lanthanum yttrium oxide (space group P-6m2, hexagonal), neutral missing lanthanum atom (v_La), 45-atom cell
functional: r²SCAN
net spin magnetisation per cell: 3 μ_B
maximum site-projected spin moment: 0.152 μ_B

beryllium zinc sulfide (BeZn3S4) (space group P-43m, cubic)
functional: PET-MAD-S 1.6 (machine-learned potential)
atomic volume: 18 Å³ per atom

Ag3B2GaO12Zn6 (space group I222, orthorhombic)
functional: r²SCAN
formation energy per atom: -1.6 eV per atom

La-Ni-Cu compound LaNiCu2 (space group R3m, rhombohedral), (11-20)-oriented surface, 6.2 Å film
functional: GGA-PBEsol
D(E) averaged from about 0.2 eV below to about 0.2 eV above EF: 0.565 states/eV per atom

vanadium disilicide (space group Fddd, orthorhombic)
functional: GGA-PBEsol
remark: doubtful: the cell's symmetry or starting geometry may have kept it from a lower structure
D(E) averaged from about 0.4 eV below to about 0.4 eV above EF: 0.515 states/eV per atom

calcium aluminum fluoride (CaAlF6) (space group Fm-3m, cubic), (001)-oriented surface, 12.1 Å film
functional: r²SCAN
E_vac − EF: 9.7 eV

hcp Ag (space group P63/mmc), Ni substituting for Ag, 1 in 36
functional: MACE-MPA-0 (machine-learned potential)
energy of substitution: 0.8 eV

NiSSe (space group P2_13, cubic)
functional: HSE
D(E) averaged from about 0.4 eV below to about 0.4 eV above EF: 0.535 states/eV per atom

cadmium mercury telluride (Cd2HgTe3) (space group Cc, monoclinic), (010)-oriented surface, 13.8 Å film
functional: r²SCAN
calculated energy band gap: 1.2 eV

AlSiP3 (space group Pnma), (001) surface, 6.1 Å film
functional: GGA-PBEsol
IP: 5.2 eV

niobium selenide (Nb5Se4) (space group I4/m, tetragonal), rhodium atom occupying a niobium lattice site (Rh_Nb) (12-fold site), 1 in 15
functional: r²SCAN
energy of substitution: 0.5 eV

stannite copper zinc germanium selenide, platinum atom occupying a copper lattice site (Pt_Cu), 1 in 8
functional: GGA-PBEsol
calculated HOMO-LUMO gap: 0.000 eV

Ti-Nb-Al compound TiNb2Al9 (space group Fmmm, orthorhombic), neutral missing niobium atom (v_Nb), 36-atom cell
functional: r²SCAN
average outward movement of the atoms coordinating the defect site: -0.028 Å
maximum host-atom displacement Δr_max: 0.138 Å

Zr-Sn compound Zr2Sn (space group I4/mcm, tetragonal), (101)-oriented surface, 10.9 Å film
functional: optB88-vdW
E_vac − EF: 3.4 eV

Ag-In compound AgIn5, (010) thin film, about 13 Å thick
functional: HSE
calculated energy band gap: 0.0 eV

SSc5Se4 (space group I4/m, tetragonal), tellurium atom occupying a selenium lattice site (Te_Se), 1 in 12
functional: r2SCAN+SOC
remark: doubtful: it includes the strain energy of another functional's geometry
energy of substitution: 1.3 eV

As3Cd2PPbSn (space group P1, triclinic)
functional: GGA-PBEsol
polycrystalline shear wave velocity: 1.945 km/s
θD from elastic constants: 213.4 K

Ti-Nb-Sn compound Ti2NbSn (space group P4_2/mmc, tetragonal)
functional: r²SCAN
D(E) averaged from about 0.4 eV below to about 0.4 eV above EF: 1.317 states/eV per atom

magnesium vanadium nitride (Mg4VN4) (space group P-43m, cubic)
functional: DFT-LDA
remark: doubtful: it includes the strain energy of another functional's geometry
formation energy per atom: -0.6 eV per atom

rubidium plutonium chloride (Rb2PuCl6) (space group P-3m1, trigonal), (10-10)-oriented surface, 6.3 Å film
functional: HLE16
net spin moment: 0.4 μ_B/atom

titanium vanadium aluminum carbide (Ti4VAl2C3) (space group R3m, rhombohedral)
functional: r2SCAN+D3(BJ)-ATM
D(E) averaged from about 0.4 eV below to about 0.4 eV above EF: 0.385 states/eV per atom

MnO5SiZn (space group P-1, triclinic), neutral missing silicon atom (v_Si), 32-atom cell
functional: r2SCAN+rVV10
remark: not the ground state; doubtful
net spin magnetisation per cell: 8 μ_B
maximum site-projected spin moment: 2.320 μ_B

stannite silver zinc tin sulfide, iodine atom occupying a sulfur lattice site (I_S), 1 in 16
functional: DFT-LDA
energy of substitution: 0.6 eV

Ti-Ag-Al compound Ti4AgAl5 (space group P4/mmm, tetragonal), neutral missing titanium atom (v_Ti) (site 2 of 2), 40-atom cell
functional: r²SCAN
D(E) averaged from about 0.4 eV below to about 0.4 eV above EF: 0.625 states/eV per atom

ilmenite-type calcium stannate, (11-20)-oriented surface, 8.3 Å film
functional: r²SCAN
IP: 6.5 eV
experiment: CaSnO3 (Pnma): ionisation energy = 8.207 eV (film, 17 nm, in situ UPS)

BaI4O12Pd (space group P1, triclinic), tin atom occupying an iodine lattice site (Sn_I) (site 3 of 4), 12.5% Sn
functional: DD-RSH-CAM
remark: doubtful
calculated widest DOS gap near the Fermi level EF: 2.876 eV
experiment: undoped BaI4O12Pd (P1): band gap = 1.97 eV (UV-vis diffuse reflectance)

Ta-W compound Ta15W (space group Pm-3m, cubic), zirconium atom occupying a tantalum lattice site (Zr_Ta) (site 1 of 4), 1 in 30
functional: r²SCAN
D(E) averaged from about 0.4 eV below to about 0.4 eV above EF: 1.223 states/eV per atom

lanthanum oxide (La4O) (space group R-3m, rhombohedral), lutetium atom occupying a lanthanum lattice site (Lu_La) (12-fold site), 1 in 28
functional: SOGGA
D(E) averaged from about 0.4 eV below to about 0.4 eV above EF: 1.029 states/eV per atom

Ag-Al compound AgAl5 (space group P4/mmm, tetragonal), neutral hydrogen in an interstitial position (H_i), 24-atom cell, Al-rich
functional: TPSS
remark: doubtful: it includes the strain energy of another functional's geometry
energy of formation: 0.6 eV

corundum-type indium sulfide, (11-20)-oriented surface, 9.9 Å film
functional: HSE12s
calculated lowest direct bandgap: 1.555 eV
experiment: bulk In2S3 (β, I41/amd): smallest direct gap = 2.03 eV (300 K, optical)

C2N2Ti3V (space group P4/mmm, tetragonal), tungsten atom occupying a vanadium lattice site (W_V), 1 in 4
functional: SG4
D(E) averaged from about 0.4 eV below to about 0.4 eV above EF: 0.426 states/eV per atom

BSe4Y5 (space group I4/m, tetragonal), neutral selenium-on-boron antisite (Se_B), 40-atom cell
functional: r²SCAN
D(E) averaged from about 0.4 eV below to about 0.4 eV above EF: 0.357 states/eV per atom